DFT results

Compound & Symmetry & System & Theory & Remark & Result & observed \\
\hline
ordered Sr$_{0.5}$Ca$_{0.5}$GeN & P2$_1$/m & superlattice with 2/2 periodicity & r2SCAN & - & average volume per atom 17.2 Å³/atom & - \\
Al$_2$RuCu & P4/mmm & superlattice with 1/1 periodicity & rSCAN & - & electronic density of states near the Fermi level (within about 0.4 eV) 0.274 states/eV per atom & - \\
Al$_3$CuRh$_2$Pt$_2$ & Pmmm & superlattice with 1/1 periodicity & r2SCAN & - & average bond length from Pt to its 8 closest atoms 2.611 Å & - \\
Sr2MgH6 & P-3m1 & - & LDA & - & calculated E$_{gap}$ 2.45 eV & - \\
MoY$_2$O$_2$ & I4/mmm & - & HSE06 & - & largest atomic spin magnetic moment 3.183 Bohr magnetons & - \\
TiTa & P4/nmm & superlattice with 4/4 periodicity & MS-B86bl & - & electronic density of states near the Fermi level (within about 0.4 eV) 1.764 states/eV per atom & - \\
rutile SnO2 & P42/mnm & - & r2SCAN & - & compression modulus 208 GPa & bulk modulus = 218 GPa (rutile, K' fixed at 7) \\
NbSeS & P3m1 & superlattice with 3/3 periodicity & r2SCAN+D3(BJ) & - & average volume per atom 21.0 Å³/atom & - \\
GeSb$_2$Se$_4$ & - & nanosheet, double layer, interlayer rotation 180°, Se at the Ge top site & rev-vdW-DF2 & doubtful: the k-mesh, or the interpolation on it, may be too coarse & E$_{vac}$ − E$_F$ 5.77 eV & - \\
ordered CdSi$_{0.5}$Ge$_{0.5}$N$_2$ & P222$_1$ & superlattice with 2/2 periodicity & LDA & doubtful: it includes the strain energy of another functional's geometry & formation energy -0.74 eV/atom & - \\
NbAs$_2$ & C2/m & - & PBEsol & - & calculated E$_{gap}$ 0.00 eV & band gap = 0 eV (a metal, no gap) \\
ordered Sc$_{0.5}$Al$_{0.25}$Ga$_{0.25}$N & Pm & superlattice with 3/3 periodicity & r2SCAN & - & conduction-band effective mass 0.35 m_0 & - \\
AlPdNi & P4/mbm & superlattice with 1/1 periodicity & MACE-MPA-0 (machine-learned potential) & - & average volume per atom 13.9 Å³/atom & - \\
In2TeSe & R3m & - & PET-OMat-S (machine-learned potential) & - & formation energy -0.34 eV/atom & - \\
SrH$_2$S$_2$ & - & nanosheet & r2SCAN+rVV10 & - & ionization potential (IP) 5.53 eV & - \\
ZnMgC$_3$ & P2/c & superlattice with 2/2 periodicity & vdW-DF2 & - & average volume per atom 13.1 Å³/atom & - \\